Simulation summary

crystal & space group & case & theory & result & measured \\
\hline
ScTiAg4 & P4/mmm & on the lattice of ScTiCu4 & SOGGA & net magnetic moment μ 0.07 Bohr magnetons per atom & - \\
AlCuScZn & F-43m & - & MACE-MPA-0 (machine-learned potential) & formation energy per atom -0.37 eV per atom & - \\
AlCuSe$_{2}$ & Pmn2$_{1}$ & - & SevenNet-0 (machine-learned potential) & average volume per atom 22.4 Å³ per atom & AlCuSe2 (I-42d): volume = 21.54 Å³/atom (diffraction) \\
1T-PdSe2 & P-3m1 & +2% uniaxial strain along [1-100], other dimensions held & DFT (LDA) & mean density of states in a window of roughly ±0.2 eV centred on E$_{F}$ 0.400 states/eV per atom; average Fermi velocity 5.739 10⁵ m/s; E$_{strain}$ 3.501 meV atom⁻¹; uniaxial normal stress (compression negative) 3.034 GPa & - \\